When B$_2$CS in I$\bar{4}$2d, no. 122 is calculated with r2SCAN, the volume is 8.8 Å3/atom. When LiNaTeF$_6$ in P312, no. 149 is calculated with SevenNet-l3i5 (machine-learned potential), the volume is 14.1 Å3/atom. We ran SCAN+rVV10 on Cd$_4$O$_2$TeSe in I$\bar{4}$, no. 82 and found that its volume is 22.5 Å3/atom. When MgNi6Ga8 in R-3 is calculated with PBEsol, the volume is 13.7 Å3/atom. When Sn$_2$In$_4$Ag$_3$Au$_3$Pd$_3$ in R3, no. 146 is calculated with PBEsol, the volume is 19.6 Å3/atom. When Fe4Co5Al3 in Imm2 is calculated with r2SCAN, the volume is 11.5 Å3/atom. We ran r2SCAN on Al$_2$Ga$_5$InN$_2$P$_6$ in Cm, no. 8 and found that its volume is 18.7 Å3/atom. We ran r2SCAN+rVV10 on LaAuO3 in P21/m and found that its volume is 15.5 Å3/atom. Measurements on LaAuO3 (Pbcm) find a volume of 15.02 Å³/atom (diffraction). When Cr$_3$NbC$_4$ in Pm$\bar{3}$m, no. 221 is calculated with BEEF-vdW (remark: doubtful), the volume is 9.6 Å3/atom. When Au5Cu in P-62m is calculated with r2SCAN, the volume is 16.7 Å3/atom. When Mg3CdPt6Si2 in R3m is calculated with PBEsol, the volume is 16.0 Å3/atom. We ran PBEsol on RuYO$_4$ in P2$_1$/c, no. 14 and found that its volume is 11.7 Å3/atom. We ran r2SCAN+rVV10 on NiLaGe$_2$ in Pnma, no. 62 and found that its volume is 19.3 Å3/atom. When FeCo4Ir7 in P2/m is calculated with HSEsol, the volume is 13.1 Å3/atom. When NbO in Pm$\bar{3}$m, no. 221 is calculated with PBEsol, the volume is 12.3 Å3/atom. Experimentally, it has a volume of 12.44 Å³/atom (diffraction). When Al$_6$PtPd$_7$La$_2$ in Pm, no. 6 is calculated with PBEsol, the volume is 17.3 Å3/atom.